Computed values

Formula & Symmetry & Functional & Result & experimental value \\
\hline
Mn₂IrPt₅ & Pbam & r2SCAN meta-GGA & volume magnetization μ_0M 0.84 T; DOS spin polarization at E_F 22 % & - \\
Na₂Cr₃Te₂Se₄ & C2/m & r2SCAN meta-GGA & volume magnetization μ_0M 0.37 T; DOS spin polarization at E_F 55 % & - \\
CrFe₂Ni & I4̄m2 & r2SCAN meta-GGA & volume magnetization μ_0M 0.73 T; DOS spin polarization at E_F -48 % & - \\
TlNpGeSe₃ & P2₁/m & r2SCAN+rVV10 & volume magnetization μ_0M 0.27 T & - \\
Hf₆FeGe₂ & P6̄2m & r2SCAN meta-GGA & volume magnetization μ_0M 0.18 T; DOS spin polarization at E_F -24 % & - \\
SnMoO₄ & I4₁md & r2SCAN meta-GGA & volume magnetization μ_0M 0.33 T; DOS spin polarization at E_F 100 % & - \\
Mn5B2P & I4/mcm & r2SCAN meta-GGA & volume magnetization μ_0M 1.54 T; DOS spin polarization at E_F 60 % & saturation moment per atom = 0.6675 μB (polycrystal, 5 K, SQUID magnetometry) \\
Hf3Co8Ni & R3m & r2SCAN meta-GGA & volume magnetization μ_0M 0.78 T; DOS spin polarization at E_F -45 % & - \\
ZnVF₆ & C2/m & r2SCAN+U & volume magnetization μ_0M 0.11 T & - \\
La₂Au₂Al & C2/m & r2SCAN meta-GGA & volume magnetization μ_0M 0.030 T; DOS spin polarization at E_F 12 % & - \\
FeCo3Ge & Cmcm & r2SCAN meta-GGA & volume magnetization μ_0M 1.54 T; DOS spin polarization at E_F -37 % & - \\
CrRh₅Pt₆ & Immm & r2SCAN meta-GGA & volume magnetization μ_0M 0.062 T; DOS spin polarization at E_F -9 % & - \\